First-principles data

crystal & space group & system & experiment & theory & remark & volume per atom [Å³ per atom] \\
\hline
HfNbSi2C4 & P3m1 & - & - & optB88-vdW & - & 13.0 \\
L10 MnPd & P4/mmm & - & volume = 14.84 Å³/atom (diffraction) & PBEsol & not the ground state & 14.5 \\
InSn & P6₃/mmc & biaxial ε_∥ = -1%, (112̄0) plane & - & PBE+D3(BJ) & - & 29.0 \\
ordered Ta₀.₅Nb₀.₅P & P3m1 & - & - & PBEsol & - & 18.8 \\
zinc blende molybdenum mononitride & - & - & MoN (P63mc): volume = 10.01 Å³/atom (diffraction) & optB88-vdW & - & 12.6 \\
LaTiO₂S & P4/mmm & - & - & MACE-MPA-0 (machine-learned potential) & - & 15.1 \\
Hg5Se2Te3 & C2 & - & - & SevenNet-0 (machine-learned potential) & - & 34.6 \\
NiCuAl₂ & P2/m & biaxial ε_∥ = +0.5%, (001) plane & - & EAM (force field) & doubtful: it relaxed to a cell whose proportions differ from the given one's by over 8% & 14.3 \\
HfCl₃ (hafnium trichloride) & P6₃/mcm & - & - & PBE+D3(BJ) & - & 25.6 \\
Ni₂CuAs & P3̄c1 & - & - & PBE & - & 12.5 \\
Ag₂TaNbO₆ & Amm2 & - & - & PBEsol & - & 16.7 \\
NbV2MoS6 & R3 & +1% biaxial strain in the (0001) plane & - & PBEsol & - & 16.2 \\